{"compound": "cubic Cs3SbSe3", "space_group": "P213", "method": "r2SCAN+rVV10", "cell volume per atom [Å³ per atom]": 41.9, "expt.": "volume = 42.44 Å³/atom (diffraction)"}